Calculations on Fe5Zn (space group #65) with DFT (PBEsol) yield a theoretical band gap of 0.00 eV.
Calculations on PdSe2 (space group P21/c) with DFT (LDA) yield a theoretical band gap of 0.00 eV. In the lab, PdSe2 (layered pentagonal, Pbca) shows a band gap of 0.5 eV (optical transmission and reflection).
With HISS, we obtain for Fe3Sn (space group #194) (+1% strain applied along the [1-100] axis) a theoretical band gap of 0.00 eV.
With DFT (LDA), we obtain for CuBS2 (space group #4) a theoretical band gap of 1.23 eV. When CuBS2 (I-42d) is measured, the band gap is 3.61 eV (powder, UV-Vis diffuse reflectance).
Calculations on Mg2Hg4SSe5 (space group #156) with hybrid DFT (HSE06) yield a theoretical band gap of 0.45 eV.
Calculations on CdSiAs2 (space group #43) with sX-LDA yield a theoretical band gap of 1.15 eV. Experimentally, CdSiAs2 (I-42d) has a band gap of 1.55 eV.
With B3PW91, we obtain for Cs2PbO2 (space group #2) a theoretical band gap of 3.14 eV.
With HISS, we obtain for Ti2O (space group #136) a theoretical band gap of 0.00 eV.
With rVV10, we obtain for C3H9ClSn (space group P21/m) a theoretical band gap of 4.31 eV.
With hybrid DFT (HSE06), we obtain for LaBiS (space group #129) (ε_biax = -0.8% in the (001) plane) a theoretical band gap of 0.00 eV.
Calculations on VWS3Se (space group #156) with HSE06+D3(BJ) yield a theoretical band gap of 0.00 eV.
Calculations on ordered SrSn0.75Si0.25 (space group #25) (-3% strain applied along the [001] axis) with DFT (PBEsol) yield a theoretical band gap of 0.00 eV.
Calculations on IrAgCu2Al4 (space group P3m1) (+1.6% uniaxial strain along [0001], other dimensions held) with DFT (PBEsol) yield a theoretical band gap of 0.00 eV.
With hybrid DFT (HSE06), we obtain for WRhCoCu (space group #216) a theoretical band gap of 0.00 eV.
Calculations on MgZn5O6 (space group C222) (+1.6% biaxial strain in the (010) plane, other dimensions held) with HSE06+D3(BJ) yield a theoretical band gap of 2.69 eV.
With optB86b-vdW, we obtain for TiNiSi2 (space group #63) a theoretical band gap of 0.00 eV.